compound & symmetry & case & observed & method & remark & result \\
\hline
triclinic CuWO4 & P-1 & Cd substituting for W, 1 in 4 & - & r²SCAN & not the ground state & a 4.666 Å; unit-cell parameter b 4.947 Å; c lattice constant 5.942 Å; average of the 6 shortest interatomic distances from the doping site 2.300 Å; relative change in volume per atom 1.021 % \\
chalcopyrite AgAlS$_{2}$ & I$\bar{4}$2d & - & a = 5.72, c = 10.13 Å (chalcopyrite), density 3.94 g/cm³ (chalcopyrite) & HSE06 & - & a 5.734 Å; c lattice constant 10.38 Å; calculated density 3.873 g/cc; mean NN distance 2.337 Å; mean bond length at the S site for 4-fold coordination 2.416 Å \\
RaSrHfSnO$_{6}$ & F$\bar{4}$3m & Ba-for-Ra substitution (BaRa), 1 out of 4 & - & r²SCAN & - & a 8.270 Å; average of the 12 shortest interatomic distances from the doping site 2.905 Å; relative change in volume per atom -0.455 % \\
pyrochlore La$_{2}$Sn$_{2}$O$_{7}$ & - & - & a = 10.697 Å (cubic pyrochlore, powder XRD) & HSE06 & - & a 10.70 Å \\
Fe$_{3}$RhSb$_{8}$ & P2/m & - & - & PBEsol & - & a 5.781 Å; unit-cell parameter b 3.183 Å; c lattice constant 12.95 Å \\
BaTeI & C2/m & - & - & r²SCAN & - & a 8.323 Å; unit-cell parameter b 16.30 Å; c lattice constant 4.910 Å \\
wurtzstannite Cu$_{2}$ZnSnS$_{4}$ & - & Se-for-S substitution (SeS) (site 1 of 3), 1 out of 16 & - & r²SCAN & - & a 7.626 Å; unit-cell parameter b 6.640 Å; c lattice constant 6.326 Å; average of the 4 shortest interatomic distances from the doping site 2.463 Å; relative change in volume per atom 0.987 % \\
TaNbRu$_{4}$Rh$_{2}$ & P4/mmm & Ti-for-Nb substitution (TiNb), 1 out of 4 & - & r²SCAN & - & a 5.446 Å; c lattice constant 3.889 Å; average of the 12 shortest interatomic distances from the doping site 2.722 Å; relative change in volume per atom -0.414 % \\
Ti$_{5}$Se$_{4}$ & I4/m & Sr-for-Ti substitution (SrTi) (12-fold site), 1 out of 15 & - & r²SCAN & - & a 9.856 Å; c lattice constant 3.547 Å; average of the 12 shortest interatomic distances from the doping site 2.980 Å; relative change in volume per atom 5.189 % \\
anticotunnite Li$_{2}$O & - & Cd-for-Li substitution (CdLi) (3-fold site), 1 out of 32 & - & HSE06 & - & a 5.174 Å; unit-cell parameter b 3.164 Å; c lattice constant 5.891 Å; average of the 3 shortest interatomic distances from the doping site 2.335 Å; relative change in volume per atom 6.615 % \\
orthorhombic perovskite SrZrO$_{3}$ & Pnma & S-for-O substitution (SO) (site 2 of 2), 1 out of 24 & - & HSE06 & - & a 5.911 Å; unit-cell parameter b 8.182 Å; c lattice constant 5.862 Å; average of the 2 shortest interatomic distances from the doping site 2.420 Å; relative change in volume per atom 2.753 % \\
Hf3TaS7Se & P3m1 & - & - & r2SCAN+D3(BJ) & - & a 3.579 Å; c lattice constant 23.70 Å \\